Calculated properties

Calculations on the (112̄0) surface plane of HgBiAs (P3m1, no. 156) (6.1-Å-thick slab) with r2SCAN+SOC yield a calculated band gap of 0.62 eV.
Calculations on Mo substituting for Lu in M'-LuTaO4 (P2/c) (1 in 4) with DD-PBE0 yield a calculated gap between filled and empty levels of 3.421 eV, a net spin moment of the cell of 3 μB and a largest spin moment on one atom of 2.501 μB.
Calculations on the (110) surface plane of Nb₃In (P4/mmm, no. 123) (12.0-Å-thick slab) with HSE (remark: doubtful: it includes the strain energy of another functional's geometry) yield a surface energy of 2.02 J/m².
With r2SCAN+SOC, we obtain for ScAgZn₂ (F4̄3m, no. 216) (remark: doubtful: it includes the strain energy of another functional's geometry) a formation energy of -0.27 eV per atom.
With r²SCAN, we obtain for the (001) surface plane of scheelite-type RbO₄I (12.9-Å-thick slab) a surface energy of 0.18 J/m².
With vdW-DF-C09, we obtain for P_Cu in orthorhombic copper germanium selenide (Imm2, no. 44) (substituted fraction x = 1/10) (remark: doubtful: it includes the strain energy of another functional's geometry) a substitution energy of 1.92 eV.
Calculations on neutral Si_Ge (site 3 of 3) in ordered Ge₀.₇₅Si₀.₂₅ (Pmc2₁, no. 26) (32-atom supercell) with r2SCAN0 yield a calculated widest gap near the Fermi level of 1.453 eV and a calculated gap between filled and empty levels of 1.453 eV.
With r²SCAN, we obtain for a nanosheet of ordered GaTe₀.₅Se₀.₂₅S₀.₂₅ a lattice constant a of 3.901 Å, a lattice constant b of 13.40 Å and a height between the outermost atoms of 5.224 Å.
With WC, we obtain for the (010) surface of Al2O3 (P21/c) (6.0 Å film) (remark: doubtful: it includes the strain energy of another functional's geometry) a surface energy of 1.48 J/m². In the lab, Al2O3 (phase not stated) shows a mean surface energy of 0.905 J/m² (polycrystal).
With r²SCAN, we obtain for SrIrIn2Ga2 (Pmma) a volume of 21.7 Å³ per atom.
With PET-MAD-S 1.6+D3(BJ) (machine-learned potential), we obtain for Cu substituting for Zn in ZrZn (Pm-3m) (1 in 16) a substitution energy of 0.59 eV.
With PET-OMAD-S (machine-learned potential), we obtain for the (010) surface of Ti5Ge (Cmmm) (6.4 Å film) a surface energy of 1.96 J/m².
With HISS, we obtain for cubic calcium metagermanate perovskite a shear modulus (Hill average) of 143.8 GPa, a Young's modulus (Hill average) of 355.5 GPa, an elastic constant C11 of 388.4 GPa, an elastic constant C12 of 142.3 GPa, an elastic constant C44 of 159.7 GPa and a Poisson's ratio (Hill average) of 0.236. In experiments on CaGeO3 (Pnma), the shear modulus is 109.5 GPa (ultrasonic interferometry with synchrotron X-rays).
Calculations on Bi_Sn (site 2 of 3) in MgSn₅Te₆ (C2/m, no. 12) (substituted fraction x = 1/15) with HSE yield a calculated widest gap near the Fermi level of 0.422 eV and a calculated gap between filled and empty levels of 0.000 eV.
Calculations on KNaTlPO4 (I-4) with HSE (remark: doubtful: the cell and its end members may not have kept one structure) yield an energy of mixing from Na2TlPO4 and K2TlPO4 in the I-42m structure of -7.053 meV/atom.
Calculations on Ga₂SiO (Fdd2, no. 43) with GGA-PBEsol yield a volume of 16.5 Å³ per atom.